Simulation summary

| Formula | Space group | System | Method | Calculated band gap [eV] | expt. |
|---|---|---|---|---|---|
| Ta4Ru | I4/m | (100) surface, 10.8 Å film | HSE06 | 0.00 | - |
| MnMoP2 | P63/mmc | - | HSE06 | 0.00 | - |
| V2Rh2In | I4/mmm | - | HISS | 0.00 | - |
| (110) MnFe3Ni2 surface | P4mm | 4.0 Å film | PBEsol | 0.00 | - |
| Ti3Cu4Ge2 | P-62m | - | HISS | 0.00 | - |
| SrRh2Zn | - | slab cut parallel to the (11-20) plane, about 11 Å thick (on the ordered crystal's own axes), with Co for the outermost Rh | HISS | 0.00 | - |
| CuIn2AsSe2 | I-4m2 | - | HSE06 | 0.48 | - |
| Na2TiO3 | - | slab cut parallel to the (001) plane, about 8 Å thick, with K for the outermost Na | HSEsol | 4.46 | - |
| ZrS | - | slab cut parallel to the (100) plane, about 9 Å thick, with Te for the outermost S | rVV10 | 0.00 | - |
| RhAg2Zn3 | P4/mmm | - | AM05 | 0.00 | - |
| (010) Y2LuScO6 surface | P21/c | 10.9 Å film | r2SCAN | 3.75 | - |
| Ti2NbCu12 | I4/m | - | HSE06 | 0.00 | - |
| TaAu5 | - | (10-10) film, about 13 Å thick ({11-20} on the underlying hexagonal axes), with Cu for the outermost Au | r2SCAN | 0.00 | - |
| Ti4Al3 | - | slab cut parallel to the (0001) plane, about 11 Å thick | PBEsol | 0.00 | - |
| (110) Ti3Cu2Ga surface | P4/mmm | 5.9 Å film | PBEsol | 0.00 | - |
| ordered PbSe0.5Te0.5 | I41/amd | - | LDA | 0.40 | PbSe0.5Te0.5 (alloy, Fm-3m): band gap = 0.3 eV (300 K, optical gap) |
| (100) La7Bi3N2 surface | Cmmm | 7.7 Å film | HSE06 | 0.00 | - |
| BaAgBiTe3 | P21/m | - | HLE16 | 1.23 | - |
| ordered AlAs0.1P0.7Sb0.2 | Pm | - | r2SCAN | 0.00 | - |
| (110) ZrPtIn surface | F-43m | 11.2 Å film | r2SCAN+SOC | 0.00 | - |
| (110) ordered Rb0.5K0.5Br0.5I0.5 surface | P4/mmm | 6.9 Å film | HSE06+D3(BJ) | 5.09 | - |
| MoO2Cl2 | Cc | atomically thin sheet, 1 layer | TASK | 2.89 | - |
| Pb2SnSSe2 | Imm2 | - | LDA | 0.00 | - |
| TlCdFBr2 | P21/m | sheet, 1 layer | HSE06 | 4.40 | - |
| V2MoCr | Fm-3m | - | HSE06 | 0.00 | - |
| Cr4Al | - | (110) film, about 9 Å thick ({310} on the underlying cubic axes), with V for the outermost Cr | HSE06 | 0.00 | - |
| Co5Pt2 | C2/m | (001) surface, 11.4 Å film | HSE06 | 0.00 | - |
| SrPb3Ba2B2N6 | I4mm | - | vdW-DF3-opt1 | 0.27 | - |
| FeCoNi2 | P-3m1 | (10-10) surface, 8.5 Å film | HSE06 | 0.00 | - |
| Ru | R-3m | (0001) surface, 4.3 Å film | HSE06 | 0.00 | bulk Ru (hexagonal, P63/mmc): band gap = 0 eV (a metal, no gap) |
| Pt2Cu3Al2 | R3m | - | LDA | 0.00 | - |
| Zr2Co2Sn | - | slab cut parallel to the (100) plane, about 11 Å thick (on the ordered crystal's own axes), with Fe for the outermost Co | HISS | 0.00 | - |